Within PBEsol, In2La4O in I4/mmm is found to have a density of 6.614 g/cm³, a mean distance to the nearest neighbour of 2.789 Å, a lattice constant a of 4.890 Å, a lattice constant c of 16.83 Å and a mean distance from the In site to its 9 nearest neighbours of 3.412 Å.

Within r2SCAN, MoGe in Cmcm is found to have a density of 9.083 g/cm³, a mean distance to the nearest neighbour of 2.499 Å, a lattice constant a of 3.146 Å, a lattice constant b of 9.103 Å, a lattice constant c of 4.305 Å and a mean distance from the Ge site to its 9 nearest neighbours of 2.660 Å.

CHf3N3W in Amm2 was studied in r2SCAN, where its density equals 14.05 g/cm³, its mean distance to the nearest neighbour equals 2.205 Å, its lattice constant a equals 3.183 Å, its lattice constant b equals 6.343 Å, its lattice constant c equals 9.052 Å and its mean distance from the W site to its 6 nearest neighbours equals 2.260 Å.

Within r2SCAN, NiSnZr2 in P2_1/m is found to have a density of 7.454 g/cm³, a mean distance to the nearest neighbour of 2.652 Å, a lattice constant a of 5.685 Å, a lattice constant b of 3.784 Å, a lattice constant c of 7.889 Å and a β of the conventional cell of 109.1 °.

Within r2SCAN, Ca3GaO in Pm-3m (+1.6% biaxial strain in the (001) plane) (remark: doubtful: the k-mesh, or the interpolation on it, may be too coarse) is found to have a density of 3.089 g/cm³, a mean distance to the nearest neighbour of 2.587 Å, a shortest distance from Ga to its first shell of neighbours of 3.379 Å and a strain normal to the (001) plane of -1.404 %.

thortveitite-type O7Si2Y2 was studied in r2SCAN, where its density equals 4.004 g/cm³, its mean distance to the nearest neighbour equals 1.741 Å, its lattice constant a equals 6.883 Å, its lattice constant b equals 8.993 Å, its lattice constant c equals 4.736 Å and its β of the conventional cell equals 101.8 °. In the lab, it shows a density of 4.02 g/cm³ (β, theoretical (X-ray) density) and a = 6.9, b = 8.98, c = 4.72 Å (on the paper's own axes).

Pt3Ru in Pmmm was studied in r2SCAN, where its density equals 19.17 g/cm³, its mean distance to the nearest neighbour equals 2.710 Å, its lattice constant a equals 2.760 Å, its lattice constant b equals 3.892 Å, its lattice constant c equals 5.534 Å and its mean distance from the Pt site to its 12 nearest neighbours equals 2.765 Å.

Within r2SCAN, LuScIn2N4 in P2/m is found to have a density of 8.343 g/cm³, a mean distance to the nearest neighbour of 2.306 Å, a lattice constant a of 5.620 Å, a lattice constant b of 3.317 Å, a lattice constant c of 5.741 Å and a β of the conventional cell of 109.9 °.